Calculated properties

r²SCAN run on PdHfF6 (P-31c) finished: V/N = 14.4 Å3/atom
r²SCAN run on TiPdZnIn (F-43m) finished: V/N = 16.4 Å3/atom
r2SCAN+rVV10 run on K3Tm3ZrS8 (R-3m) finished: V/N = 25.7 Å3/atom
r²SCAN run on ScVFe4 (F-43m) finished: V/N = 13.8 Å3/atom
r²SCAN run on SrAuAl4 (Cmcm) finished: V/N = 20.3 Å3/atom
r²SCAN run on SrAgSn4 (P21/m) finished: V/N = 27.4 Å3/atom
r²SCAN run on CrSiPO (P4/nmm) finished: V/N = 16.3 Å3/atom
r2SCAN+U+rVV10 run on Cs2WBr2F4 (I4/mmm) finished: V/N = 24.7 Å3/atom
r²SCAN run on Zr6In5Al (Immm) finished: V/N = 21.5 Å3/atom
r2SCAN+rVV10 run on La4SiPSe2 (P2/m) finished: V/N = 28.7 Å3/atom
r2SCAN+rVV10 run on C12H13Fe2NO6S2 (P-1) finished: V/N = 11.3 Å3/atom; vs measured: volume = 11.97 Å³/atom (150 K, diffraction)
r2SCAN+U run on Pu2NCl3 (Iba2) finished: V/N = 23.6 Å3/atom
r²SCAN run on Pd8BiTe2 (Cm) finished: V/N = 17.7 Å3/atom
r²SCAN run on VFeAl12 (Amm2) finished: V/N = 15.4 Å3/atom
r2SCAN+U run on Zn2Mn3O8 (P63mc) finished: V/N = 10.2 Å3/atom
r2SCAN+U run on TlCo2PaO6 (Cmcm) finished: V/N = 17.5 Å3/atom
r2SCAN+U run on Cs2PuCl5 (Pnma) finished: V/N = 35.8 Å3/atom
r²SCAN run on Y2IrAu (Fm-3m) finished: V/N = 21.4 Å3/atom
r²SCAN run on Sr2Au (Pnnm) finished: V/N = 41.6 Å3/atom
r2SCAN+rVV10 run on Tl4SnSe4 (P21/c) finished: V/N = 30.6 Å3/atom
r2SCAN+rVV10 run on Cu2GaSnTe4 (I-42m) finished: V/N = 29.2 Å3/atom
r²SCAN run on TiTaCuAu (P4mm) finished: V/N = 15.8 Å3/atom
r²SCAN run on Sc4IrAl12 (Im-3m) finished: V/N = 17.2 Å3/atom
r2SCAN+rVV10 run on La2YIn3Te6 (C2/m) finished: V/N = 35.4 Å3/atom
r²SCAN run on Ni8PtGe2 (Immm) finished: V/N = 11.8 Å3/atom
r²SCAN run on CuInHfSe4 (Imma) finished: V/N = 23.8 Å3/atom
r²SCAN run on Hf6Rh7Ga16 (Fm-3m) finished: V/N = 15.8 Å3/atom
r²SCAN run on Y2ZnO4 (Fd-3m) finished: V/N = 14.2 Å3/atom
r2SCAN+U run on NiCoFeO4 (Imma) finished: V/N = 9.8 Å3/atom
r²SCAN run on Sc5Ni4Ir (P4/mmm) finished: V/N = 15.8 Å3/atom
r²SCAN run on IrPt2 (I4/mmm) finished: V/N = 14.9 Å3/atom
r²SCAN run on YScIn2O6 (R3) finished: V/N = 12.9 Å3/atom